LAK predicts that Bi4CsTe6 [C2/m] has a lattice constant a of 54.463 Å, a unit-cell edge length b of 4.542 Å, a unit-cell parameter c of 14.890 Å and a unit-cell angle β of 99.45 deg. Measurements on it find a = 51.92, b = 4.402, c = 14.512 Å (single crystal, 293 K, single-crystal X-ray diffraction, on the paper's own axes). vdW-DF2 gives C11b CuHf2 a lattice constant a of 3.239 Å and a unit-cell parameter c of 11.373 Å. When it is measured, a = 3.164, c = 11.153 Å (C11b). BLYP gives AlNdO3 [R-3c] a lattice constant a of 5.435 Å and a unit-cell parameter c of 13.136 Å. As measured, it has a = 5.319, c = 12.91 Å (rhombohedral, hexagonal cell). revPBE predicts that As2K3S8Sm [C2/c] has a lattice constant a of 10.813 Å, a unit-cell edge length b of 20.111 Å, a unit-cell parameter c of 9.405 Å and a unit-cell angle β of 118.88 deg. MS2 gives AlB2-type Si2Y a lattice constant a of 4.023 Å and a unit-cell parameter c of 4.016 Å. Measurements on it find a = 3.83, c = 4.14 Å (diffraction). HSE06 predicts that C15 Mo2Zr has a lattice constant a of 7.561 Å. In the lab, it shows a = 7.548 Å (diffraction). BEEF-vdW predicts that Re4Si7 [Cm] has a lattice constant a of 23.222 Å, a unit-cell edge length b of 3.151 Å, a unit-cell parameter c of 8.334 Å and a unit-cell angle β of 92.70 deg. HSE06+D3 gives CuS4V2 [Fd-3m] a lattice constant a of 9.769 Å. In the lab, it shows a = 9.804 Å (spinel). optB88-vdW gives strontianite (CO3Sr) a lattice constant a of 5.984 Å, a unit-cell edge length b of 5.134 Å and a unit-cell parameter c of 8.424 Å. Measurements on CO3Sr (Pnma) find a = 5.11 Å (oP20, on the paper's own axes). PBE+D3 predicts that layered Cs3I9Sb2 has a lattice constant a of 8.397 Å and a unit-cell parameter c of 10.379 Å. Experiment gives it a = 8.46, c = 10.398 Å (diffraction). PBE gives inverse spinel Fe2NiO4 [Imma] a lattice constant a of 5.892 Å and a unit-cell parameter c of 8.287 Å. r²SCAN-L gives Zr2Ga [I4/mcm] a lattice constant a of 6.710 Å and a unit-cell parameter c of 5.429 Å. Experiment gives it a = 6.708, c = 5.437 Å (diffraction).